First-principles data

When t-phase Hf₀.₅Zr₀.₅O₂ (P42/nmc) doped with 6.25% Nb (cation-site basis) and 3.12% N (anion-site basis) (zero stress, one Hf₁₅Zr₁₅Nb₂O₆₂N₂ special quasirandom structure (SQS)) is calculated with HSE06 on r²SCAN+rVV10 geometries (remark: not checked against measurements), the calculated band gap Eg (counting any defect levels) is 4.79 eV. We ran HSE06 on r²SCAN+rVV10 geometries on NaCl-type GaN with zinc substituting for 4.17% of the cations and oxygen for 4.17% of the anions (zero stress, one Ga₄₆Zn₂N₄₆O₂ special quasirandom structure (SQS)) (remark: this method missed its lab check) and found that its calculated band gap Eg (counting any defect levels) is 1.96 eV. We ran HSE06 on r²SCAN+rVV10 geometries on tetragonal (P42/nmc) Hf0.5Zr0.5O2 with Be on 3.12% of the cation sites and compensating vacancies on 1.56% of the O sites (clamped to the polar phase's (111) plane at +2% biaxial strain, in its own lowest orientation, one quasi-random Zr16Hf15BeO63 cell) (remark: not checked against measurements; the tetragonal cell is distorted, and is tetragonal only on average) and found that its calculated band gap Eg (counting any defect levels) is 5.64 eV. We ran HSE06 on r²SCAN+rVV10 geometries on h-BN-like Al₀.₆₇Sc₀.₃₃N with 25% Ga substitution on the cation sublattice, layers constrained to be planar (zero stress, one Al₂₀Sc₁₆Ga₁₂N₄₈ special quasirandom structure (SQS)) (remark: this method missed its lab check) and found that its calculated band gap Eg (counting any defect levels) is 2.89 eV. When bulk tetragonal (P42/nmc) HfO2 (clamped to the polar phase's lattice in its (100) plane, pseudocubic indices, fourfold axis in the plane along the polar phase's long axis) is calculated with RPBE on r²SCAN+rVV10 geometries (remark: not checked against measurements), the calculated band gap Eg is 4.80 eV. We ran HSE06 on r²SCAN+rVV10 geometries on C-doped tetragonal ZrO₂ (P42/nmc) with 3.12% of the cation sites substituted (zero stress, one Zr₃₁CO₆₄ special quasirandom structure (SQS)) (remark: not checked against measurements) and found that its calculated band gap Eg (counting any defect levels) is 5.61 eV. We ran DFT (LDA) on a stack of MoS2, WS2 and WS2 (bottom to top) in AbA CaC AcA stacking (sites lettered from the bottom, anions in capitals, strained to a common lattice) (remark: not checked against measurements) and found that its calculated band gap Eg is 1.04 eV. We ran optB86b-vdW on a 6-layer stack of MoS2 in AbA BcB AbA BcB AbA BcB stacking (sites lettered from the bottom, anions in capitals) (remark: not checked against measurements) and found that its calculated band gap Eg is 0.96 eV. We ran HSE06 on r²SCAN+rVV10 geometries on polar Pca2₁ HfO₂ with cation-site fractions of 12.5% La and 12.5% Nb (stress-free, one SQS (Hf₂₄La₄Nb₄O₆₄), homogeneous switching, polar layers become spacers and spacers become polar) and found that its calculated band gap Eg (at the transition state) is 4.68 eV. When Ba-substituted Pbca ZrO₂ (antipolar orthorhombic), Ba/(all cations) = 3.12%, compensating O vacancy site fraction = 1.56% (film constrained in plane to the (001) net of the polar phase, biaxially strained by 0%, own lowest-energy orientation, alloy modeled by one Zr₃₁BaO₆₃ SQS) is calculated with HSE06 on r²SCAN+rVV10 geometries (remark: not checked against measurements), the calculated band gap Eg (counting any defect levels) is 5.33 eV. When Al₀.₆₇Sc₀.₃₃N with dual cation substitution by Mg (2.08%) and Hf (2.08%) in the layered-hexagonal (h-BN-type) phase, layers held planar (zero stress, one Al₃₀Sc₁₆HfMgN₄₈ special quasirandom structure (SQS)) is calculated with r²SCAN+rVV10 (remark: the same calculation in HSE06 missed its lab check), the calculated band gap Eg (counting any defect levels) is 1.97 eV. When Pca2₁ HfO₂ with 3.12% Mg on cation sites, compensated by vacancies on 1.56% of O sites ((111) film, 0% biaxial strain, Hf₃₁MgO₆₃ SQS cell, homogeneous polarization switching with polar and spacer layers interchanged) is calculated with HSE06 on r²SCAN+rVV10 geometries (remark: another path to the same state is lower), the calculated band gap Eg (at the transition state) is 5.66 eV. We ran HSE06 on r²SCAN+rVV10 geometries on monoclinic (P21/c) ZrO2 with B on 6.25% of the cation sites and compensating vacancies on 1.56% of the O sites (stress-free, one quasi-random Zr30B2O63 cell) (remark: not checked against measurements) and found that its calculated band gap Eg (counting any defect levels) is 5.26 eV. We ran HSE06 on r²SCAN+rVV10 geometries on ZrO₂ (polar orthorhombic, No. 29) doped with Ga on 12.5% of cation sites and F on 6.25% of anion sites (zero stress, one Zr₂₈Ga₄O₆₀F₄ special quasirandom structure (SQS)) (remark: not checked against measurements) and found that its calculated band gap Eg (counting any defect levels) is 5.55 eV. When 6.25 cat% Sr-doped polar orthorhombic ZrO₂ (Pca21) with charge-compensating vacancies on 3.12% of the oxygen sites and dopants sequentially filling neighboring cation layers perpendicular to the c axis (stress-free Zr₃₀Sr₂O₆₂ supercell, lowest-barrier unconstrained polarization reversal pathway found in 32 f.u.) is calculated with HSE06 on r²SCAN+rVV10 geometries, the calculated band gap Eg (at the transition state) is 5.22 eV. When TbScO3 (space group Pnma) is calculated with DD-PBE0 on r²SCAN+rVV10 geometries (remark: 4f levels left out), the calculated band gap Eg is 6.68 eV. Experiment gives TbScO3 (Pnma) a band gap of 5.61 eV (film, ellipsometry). When Y-doped wurtzite Al₀.₇₅Sc₀.₂₅N with Y on 16.7% of cation sites ((0001) film biaxially strained by +1%, one Al₂₈Sc₁₂Y₈N₄₈ SQS, P reversal in 48 f.u., lowest path found, path unconstrained) is calculated with HSE06 on r²SCAN+rVV10 geometries, the calculated band gap Eg (at the transition state) is 3.75 eV. When HfO₂ with the monoclinic P21/c structure, Al acceptors on 6.25% of the cation sublattice, O-site vacancies (1.56%) providing charge compensation (film constrained in plane to the (001) net of the polar phase, biaxially strained by +1%, own lowest-energy orientation, alloy modeled by one Hf₃₀Al₂O₆₃ SQS) is calculated with r²SCAN+rVV10 (remark: not checked against measurements), the calculated band gap Eg (counting any defect levels) is 4.50 eV. We ran DFT-PBEsol on layered hexagonal (held flat) Al0.67Sc0.33N with Lu on 8.33% of the cation sites (stress-free, one quasi-random Al28Sc16Lu4N48 cell) (remark: the same calculation in HSE06 missed its lab check) and found that its calculated band gap Eg (counting any defect levels) is 1.15 eV. When rutile-type TiO₂ ((101) film, 25% of the mismatch with RhO₂ accommodated elastically, space group P21/c) is calculated with HSE06 on r²SCAN+rVV10 geometries (remark: not checked against measurements), the calculated band gap Eg is 3.41 eV. When Hf₀.₅Zr₀.₅O₂ (polar orthorhombic, No. 29) doped with La on 12.5% of cation sites and F on 6.25% of anion sites (zero stress, single Hf₁₄Zr₁₄La₄O₆₀F₄ SQS, homogeneous polarization switching via the tetragonal phase) is calculated with HSE06 on r²SCAN+rVV10 geometries (remark: the tetragonal structure is distorted), the calculated band gap Eg (at the transition state) is 5.79 eV. When polar orthorhombic (Pca21) Hf0.5Zr0.5O2 with W on 6.25% of the cation sites and compensating vacancies on 3.12% of the cation sites (stress-free, one quasi-random Zr15Hf14W2O64 cell, uniform polarization reversal with the polar and spacer layers swapping roles) is calculated with HSE06 on r²SCAN+rVV10 geometries (remark: another path to the same state is lower), the calculated band gap Eg (at the transition state) is 4.13 eV. When antipolar orthorhombic (Pbca) HfO2 with Sr on 6.25% of the cation sites and compensating vacancies on 3.12% of the O sites, with the dopants filling adjacent cation planes in turn, normal to the polar phase's b axis (Hf₃₀Sr₂O₆₂ cell at its equilibrium lattice parameters) is calculated with HSE06 on r²SCAN+rVV10 geometries (remark: not checked against measurements), the calculated band gap Eg (counting any defect levels) is 5.61 eV. We ran HSE06 on r²SCAN+rVV10 geometries on Ti-doped polar orthorhombic Hf₀.₅Zr₀.₅O₂ (Pca2₁) with Ti on 6.25% of cation sites ((111) epitaxial film, +3% biaxial strain, alloy modeled by one Hf₁₅Zr₁₅Ti₂O₆₄ SQS) (remark: not checked against measurements) and found that its calculated band gap Eg (counting any defect levels) is 4.72 eV.